Calculated properties

Ta₃Fe₃Ni₃Al₂Ga (Imm2, No. 44); HSE06 hybrid DFT; magnetic moment 0.50 μB per atom
In2SbAs (I-42d); DFT (PBEsol); lowest optical phonon at the zone centre (negative if imaginary) 41.31 cm⁻¹; mean lattice thermal conductivity at 300 K 10.68 W/(m K); lattice thermal conductivity across the c axis at 300 K 10.62 W/(m K); lattice thermal conductivity along the c axis at 300 K 10.78 W/(m K); mean lattice thermal conductivity at 300 K with a single isotope of each element 10.70 W/(m K)
MgCd₂As₂ (P3̄m1, No. 164); WC (remark: without LO-TO splitting); highest zone-center phonon 212 cm⁻¹
YMgB₄ (P6/mmm, No. 191), 1/1 SL; DFT-LDA; resistivity times mean free path, ρλ (along c) 13.89 10⁻¹⁶ Ω m²
Zr₃MoPt₂ (P4/mmm, No. 123); HSE06 hybrid DFT; calculated band gap 0.00 eV
ordered InGa₀.₅Al₀.₅Sb₀.₅As₂.₅ (Cm, No. 8), uniaxial strain ε = +3% along [001]; r2SCAN meta-GGA; longest distance from Al to its first shell of neighbours 2.519 Å; mean transverse strain -1.085 %
Bi₃SbS₄Br₄ (P1, No. 1), (100) in-plane biaxial strain of +1.2%; r2SCAN+D3(BJ); longest distance from Sb to its first shell of neighbours 2.551 Å; strain normal to the (100) plane -1.126 %
Rb₂LiTlCl₆ (Fm3̄m, No. 225), lattice parameters set to Cs₂LiTlCl₆ values; HSEsol+SOC; calculated band gap 2.74 eV
HfTa₂Al₄ (I4/mmm, No. 139); SevenNet-0 (machine-learned potential); elastic constant C11 176.4 GPa; elastic constant C12 128.1 GPa; elastic constant C13 97.15 GPa; elastic constant C33 153.8 GPa; elastic constant C44 -4.33 GPa
MgCu2SiSe4 (Pmn21), -2.4% uniaxial strain along [010]; DFT-LDA; calculated smallest direct gap 0.809 eV
CuLuSe2 (P3m1), on the lattice of CuGaSe2; DFT (PBEsol); calculated smallest direct gap 0.487 eV
SrPdCd4 (P-6m2); DFT (PBEsol); resistivity times mean free path, ρλ (in the basal plane) 14.26 10⁻¹⁶ Ω m²; resistivity times mean free path, ρλ (along c) 9.204 10⁻¹⁶ Ω m²; Poisson's ratio (Hill average) 0.334; longitudinal speed of sound in a polycrystal 3.483 km/s; transverse speed of sound in a polycrystal 1.739 km/s; elastic Debye temperature 205.2 K
CdSnBi₂ (I4̄2d, No. 122); r2SCAN meta-GGA; density of states within about 0.4 eV of the Fermi level 0.113 states/eV per atom
gallium orthotantalate (Cmmm, No. 65); optB88-vdW; hole mass (harmonic mean over directions) 1.822 m_e
wurtzite aluminium antimonide (P6₃mc, No. 186), (0001) in-plane biaxial strain of -2.25%; r2SCAN meta-GGA; energy relative to the unstrained cell 12.46 meV/atom; mean in-plane stress, positive in tension -3.104 GPa
K₄PdPtS₄ (Cm, No. 8); PBEsol+DMFT; largest lasting moment of a d shell in the paramagnet 0.000 μB; largest instantaneous moment of a d shell 0.790 μB
kawazulite (Bi₂Te₂Se), uniaxial strain ε = +3% along [11̄00]; DFT-LDA (remark: doubtful: the gap is so narrow that the bands may be crossed or inverted); calculated band gap 0.04 eV; vs measured: unstrained Bi2Te2Se (tetradymite, rhombohedral, R-3m): band gap = 0.26 eV (powder, 300 K, diffuse reflectance FT-IR)
CaAuSb (P6₃mc, No. 186), uniaxial ε_[11̄00] = +2.4%, ε⊥ = 0; r2SCAN meta-GGA; mean distance to the nearest neighbour 2.901 Å; shortest distance from Au to its first shell of neighbours 2.752 Å; longest distance from Au to its first shell of neighbours 3.533 Å
scandium orthoaluminate (P2₁/m, No. 11), (100) in-plane biaxial strain of -1.5%; r2SCAN meta-GGA; lowest optical phonon at the zone centre (negative if imaginary) 121.7 cm⁻¹; mean electronic relative permittivity 3.318; long-wavelength refractive index (mean over directions) 1.822
Co₂AuSn₂ (P3m1, No. 156), pressure: 3 GPa; PBEsol+DMFT; largest lasting moment of a d shell in the paramagnet 0.418 μB; largest instantaneous moment of a d shell 1.445 μB; mass enhancement of the quasiparticles 1.609
Ta₂PtCu₃ (R3̄m, No. 166); HISS; volume 14.2 Å³ per atom
MgNi5 (Cmmm); r2SCAN meta-GGA; formation energy -0.01 eV per atom
GeSi5C6 (Pmm2); r2SCAN+rVV10 (remark: doubtful: it includes the strain energy of another functional's geometry); formation energy -0.25 eV per atom
NaCaLuF6 (P3); DFT (PBEsol); lowest optical phonon at the zone centre (negative if imaginary) 72.12 cm⁻¹; mean electronic relative permittivity 2.449; long-wavelength refractive index (mean over directions) 1.565; birefringence (extraordinary less ordinary index) 0.031